At the DFT (LDA) level, a film, in (100) orientation, of MnP (manganese phosphide) (thickness: approx. 8 Å) shows a net magnetization of 0.9 μB per atom.

At the PBE+D3(BJ) level, an ultrathin sheet of HfSnS2Se2 [Cm] (1 monolayer) shows a DOS near E_F (about ±0.2 eV) of 0.171 states/eV per atom.

When SiO2 (P42/mnm) is measured, a = 4.179, c = 2.665 Å (stishovite, 298 K, X-ray diffraction). According to DFT (PBE), stishovite (silica) [P42/mnm] has a lattice parameter along the a axis of 4.233 Å and a c of 2.693 Å.

According to MACE-MPA-0 (machine-learned potential), CoNi2SiGe5 [Imm2] has a v_t (polycrystal) of 2.439 km/s and a Debye temperature Θ_D from the average sound velocity of 328.8 K.

At the DFT (PBE) level, NaZnAs [P4/nmm] shows a V/N of 21 Å³/atom.

According to DFT (r2SCAN), a neutral Li interstitial in Al3InP4 [P-43m] (32-atom cell, from the pure elements) (remark: doubtful: it includes the strain energy of another functional's geometry) has a formation energy E_f of 0.6 eV.

Experimentally, CdTe (P63mc) has a = 4.57, c = 7.47 Å (wurtzite, 298 K) and a density of 5.9 g/cm³ (wurtzite, 300 K). According to DFT (PBEsol), wurtzite CdTe [P63mc] has a lattice parameter along the a axis of 4.583 Å, a c of 7.516 Å, a density of 5.831 g/cm^3, a mean NN distance of 2.809 Å and a minimum distance between any two atoms of 2.809 Å.

At the DFT (PBEsol) level, a (010)-oriented In3AlGa2P3As3 surface [Cm] (6.1 Å thick) shows an ionisation energy of 5.3 eV.

According to DFT (PBEsol), a substitutional arsenic impurity at the tellurium site (next to 2 Mo and 1 Re) in MoReS2Te2 [Imm2] (x_As = 25%) has a DOS near E_F (about ±0.4 eV) of 0.313 states/eV per atom.

According to DFT (PBE), lacunar spinel Mo4GaS8 [F-43m] has a net magnetization of 0.1 μB per atom.

According to DFT (PBE), a (11-20)-oriented GaBSb2 surface [R3m] (4.1 Å thick) has a mean NN distance of 2.320 Å, a film thickness measured between the outermost atomic centers of 2.978 Å and a minimum distance between any two atoms of 2.197 Å.

According to DFT (r2SCAN), a (001)-oriented B1 magnesium sulfide surface (7.8 Å thick) has a conduction band minimum below the vacuum level of 2.4 eV.

According to DFT (PBEsol), a (110)-oriented TiMoN surface [I41md] (7.4 Å thick) has a DOS near E_F (about ±0.2 eV) of 0.833 states/eV per atom.

At the DFT (LDA) level, a (100)-oriented D023 zirconium trialuminide surface [I4/mmm] (4.0 Å thick) (remark: doubtful: it includes the strain energy of another functional's geometry) shows a surface formation energy of 1.9 J/m².

According to DFT (PBE), a neutral Si vacancy (site 4 of 7) in Ta2W2GeSi7 [Imm2] (24-atom cell) has a mean outward NN displacement Δr around the defect of 0.002 Å and a greatest distance moved by any host atom of 0.102 Å.

At the DFT (r2SCAN) level, a substitutional sulfur impurity at the chlorine site in rock-salt lithium chloride [Fm-3m] (1 out of 27) shows a total spin moment m_s of the cell of 1 μ_B and a largest on-site spin moment of 0.466 μ_B.

According to DFT (LDA), a neutral lithium vacancy in Li2HfF6 (lithium hexafluorohafnate) [P-31m] (cell size N_atoms = 27) has a total spin moment m_s of the cell of 1 μ_B and a largest on-site spin moment of 0.090 μ_B.

At the rSCAN level, Sr2HfSnO6 [I4/m] (remark: doubtful: the cell and its end members may not have kept one structure) shows a ΔE_mix vs. I4/mcm SrSnO3 and I4/mcm SrHfO3 of -14.05 meV/atom.

At the DFT (PBE) level, a (11-20)-oriented CuPt-ordered GaAs0.5Sb0.5 surface [R3m] (4.2 Å thick) shows a surface formation energy of 0.4 J/m².

At the DFT (PBEsol) level, a (11-20)-oriented MgZn2Te3 surface [P3m1] (4.4 Å thick) shows a conduction band minimum below the vacuum level of 3.0 eV.

At the PET-OMAD-S+D3(BJ) (machine-learned potential) level, ordered Mg0.5Zn0.5Se [R3m] shows a minimum optical phonon frequency ω_min at the Γ point (imaginary modes negative) of 45.46 1/cm.

According to rev-vdW-DF2, an ultrathin sheet of Ge2SbBiS5 [P3m1] (2L) (remark: doubtful) has a conduction band minimum below the vacuum level of 5.3 eV.

According to hybrid DFT (HSE06), an ultrathin sheet of BiSbTe3 [P2/m] (3L) has a calculated E_gap of 0.6 eV.

At the DFT (r2SCAN) level, a substitutional gallium impurity at the tin site in a sheet of HfSnMoS6 (1 out of 4) shows a total spin moment m_s of the cell of 1 μ_B.

According to AM05, a neutral Ga vacancy in Cu2GaAlO4 [P-3m1] (32-atom cell) has a total spin moment m_s of the cell of 3 μ_B and a largest on-site spin moment of 0.277 μ_B.

According to DFT (PBEsol), the (110) surface of CsKS [F-43m] (8.2 Å film) has a mean NN distance of 3.238 Å, a film thickness measured between the outermost atomic centers of 5.954 Å and a minimum distance between any two atoms of 3.139 Å.

According to DFT (PBEsol), YScAl2O6 [R3] (remark: doubtful) has a directionally averaged hole effective mass (harmonic mean) of 1.786 m_e.

At the DFT (PBE) level, a film, in (11-20) orientation, of ordered In0.5Al0.5P (roughly 8 Å in thickness, a {110} face of the cubic parent, outermost phosphorus substituted with nitrogen) shows a conduction band minimum below the vacuum level of 4.3 eV.

In the lab, W0.5Mo0.5Se2 (monolayer, P63/mmc) shows an optical gap of 1.65 eV (monolayer, 12 K, photoluminescence). At the DFT (PBE) level, ordered W0.5Mo0.5Se2 [P-6m2] shows a calculated largest energy gap near the Fermi level of 0.887 eV and a calculated E_LUMO − E_HOMO of 0.887 eV.

According to PBE+D3(BJ), an ultrathin sheet of ordered W0.5Mo0.5S1.5Se0.5 [Pm] (1 monolayer) (remark: doubtful) has an ionisation energy of 5.8 eV.

According to SevenNet-0 (machine-learned potential), MnCoPtNi [Pmm2] has a V/N of 12 Å³/atom.

According to rev-vdW-DF2, an ultrathin sheet of ordered SnS1.5Se0.5 [Cm] (3L) (remark: doubtful) has an ionisation energy of 6.2 eV.